Within MACE-MPA-0+D3(BJ) (machine-learned potential), SiSbSe₃ (R3̄) is found to have an atomic volume of 25.9 Å³/atom. When V2O5 (Pmmn) is measured, the volume is 12.91 Å³/atom (diffraction). Within HSE06+D3(BJ), β-vanadium(V) oxide is found to have an atomic volume of 11.1 Å³/atom. Within mBEEF, PdRuLa₂ (P4/mmm) is found to have an atomic volume of 23.1 Å³/atom. Within HISS+SOC, Cu₂SiTe₂S (Cm) is found to have an atomic volume of 22.9 Å³/atom. InRh₂Mg (Fm3̄m) was studied in CHGNet 0.3.0 (machine-learned potential), where its atomic volume equals 16.1 Å³/atom. Within PET-OMAD-S (machine-learned potential), Pd3Cu (Pmmm) is found to have an atomic volume of 13.8 Å³/atom. Sc₂GeTe (R3m) was studied in DFT-LDA, where its atomic volume equals 21.9 Å³/atom. Measurements on LiTaO3 (R3c) find a volume of 10.56 Å³/atom (diffraction). Within r2SCAN meta-GGA, lithium tantalate (C2/m) is found to have an atomic volume of 12.0 Å³/atom.